Simulation summary

1. Yb2B3 in Cmcm, no spin: r²SCAN volume per atom 14 Å³ per atom
2. Th2USb2As3 in P4/nmm: r²SCAN volume per atom 27 Å³ per atom
3. rubidium hexafluorobismuthate in P4₂/mcm, #132: PBE0 volume per atom 20 Å³ per atom [expt.: RbBiF6 (R-3): volume = 16.93 Å³/atom (diffraction)]
4. Ti₂SiTe₂ in R-3m, #166: GGA-PBE volume per atom 23 Å³ per atom
5. iron(IV) fluoride in R-3, #148: r2SCAN+U volume per atom 15 Å³ per atom
6. MnCo₄Ga₂Al in I4/mmm, #139: r²SCAN volume per atom 12 Å³ per atom
7. PtO2 in R-3m: r²SCAN volume per atom 12 Å³ per atom
8. CrGaB in Cmcm, #63: GGA-PBE volume per atom 10 Å³ per atom
9. LiMnInS₃ in R3m, #160: r²SCAN volume per atom 20 Å³ per atom
10. Ac2Pt2Sn in P4/mbm: GGA-PBE volume per atom 27 Å³ per atom
11. SrFe₂S₄ in I4/m, #87: r²SCAN volume per atom 22 Å³ per atom
12. LaSn in I41/amd: GGA-PBE volume per atom 32 Å³ per atom